Simulation summary

ZnTe
functional: Stillinger-Weber (force field)
average volume per atom: 28.4 A^3/atom
experiment: volume = 28.22 Å³/atom (diffraction)

ordered SrBr0.5ClI0.5 [P-6m2]
functional: r2SCAN
computed bandgap: 3.50 eV

YSc2InN4 [R-3m], neutral In vacancy, 32-atom cell
functional: HSE06
remark: doubtful: the moment doesn't fit the electron count, so bands are partly filled on this k-mesh
computed largest eigenvalue gap in the neighborhood of the Fermi level: 1.451 eV
computed HOMO-LUMO gap: 0.000 eV
total spin moment per cell: 2 μB
maximum atom-resolved spin moment: 0.214 μB

BiSc3Se2Te3S, neutral tellurium vacancy (VTe) (next to 3 Sc) in a sheet, 20-atom cell
functional: PBE
computed largest eigenvalue gap in the neighborhood of the Fermi level: 0.578 eV
computed HOMO-LUMO gap: 0.000 eV

PbNi3SnS2 [R-3m], copper dopant on a lead site (CuPb), 1 in 4
functional: PBE
remark: doubtful
mean density of states in a window of roughly ±0.4 eV centred on EF: 0.521 states/eV per atom

zircon-type BTaO4
functional: PBEsol
computed bandgap: 3.58 eV

TaSiC2 [P3m1], Sb substituting for Ta (site 1 of 2), 1 in 8
functional: PBE
energy of substitution: 3.70 eV

(0001) Rh2O3 surface [R-3c], 6.9 Å film
functional: optB88-vdW
specific surface energy: 1.63 J m-2

ordered Ge0.125Si0.875 [C2/m], neutral interstitial lithium (Li_i), 32-atom cell, Si-rich
functional: PBEsol
remark: doubtful: it includes the strain energy of another functional's geometry
E_form: 0.07 eV

Ag2SnTe3 [Imm2]
functional: SevenNet-0 (machine-learned potential)
wavenumber of the lowest-lying optical phonon at the Brillouin zone centre (negative if imaginary): 22.18 cm^-1

TaW2Mo [Cmm2]
functional: PBEsol
K0: 284 GPa

BeZn3S3Se [P3m1]
functional: HSE03
computed minimum direct energy gap: 2.976 eV

(10-10) B4 MgO surface, 8.6 Å film
functional: PBE
average nearest-neighbour interatomic distance: 1.930 Å
film thickness (nucleus to nucleus): 6.539 Å
minimum interatomic distance: 1.890 Å

Au3Mg2 [P-3m1], neutral Au-on-Mg antisite, 30-atom cell
functional: PBE
mean density of states in a window of roughly ±0.4 eV centred on EF: 0.315 states/eV per atom

GaAl3PSb3 [Cm], (010) surface, 4.2 Å film
functional: HSE06
computed minimum direct energy gap: 2.243 eV

(100) Si3GeSn2 surface [Imm2], 4.1 Å film, hydrogen-capped
functional: r2SCAN
EA: 3.43 eV